Computed values

trigonal C7GeSi7Sn (P3m1)
functional: MACE-MPA-0 (machine-learned potential)
lowest optical phonon at the zone centre (negative if imaginary): 54.09 cm⁻¹

tetragonal AsIn2P (P-4m2), +1% equibiaxial strain in (001)
functional: HSE06
calculated band gap: 1.03 eV

tetragonal BFN (Ba2FeNbO6) (P4/mmm), pressurized to 7.5 GPa
functional: HSE03
calculated band gap: 0.00 eV

B2 CoAl (Pm-3m), on the lattice of CoFe
functional: revPBE
remark: doubtful
mean Fermi velocity: 2.982 10⁵ m/s

hexagonal Al3C6Nb4 (P6_3/mmc)
functional: MACE-MPA-0 (machine-learned potential)
lowest optical phonon at the zone centre (negative if imaginary): 40.96 cm⁻¹

Ba2LaTaO6 (Amm2)
functional: MACE-MPA-0 (machine-learned potential)
volume: 18.4 Å³/atom

AlB2-type Ni2Th
functional: r²SCAN
density of states within about 0.2 eV of the Fermi level: 1.097 states/eV per atom
mean Fermi velocity: 3.002 10⁵ m/s

wurtzite ZnTe (P63mc), -2% uniaxial strain along [0001]
functional: HSE06@PBE
calculated smallest direct gap: 2.155 eV
experiment: ZnTe (P63mc): band gap = 2.3 eV (nanostructure, micro-photoluminescence of single nanowires at room temperature)

In4Al4P4Sb3As (R3m), -0.5% biaxial strain in the (0001) plane
functional: HSE06@PBE
calculated band gap: 0.81 eV

rhombohedral MoNa2O6Sn (R-3)
functional: LAK
remark: doubtful
electron effective mass: 1.24 m_e

ScAg2 (I4/mmm)
functional: PBEsol
formation energy: -0.33 eV/atom

tetragonal Br6Cs2GePb (P4/mmm)
functional: PET-OMat-S (machine-learned potential)
formation energy: -1.33 eV/atom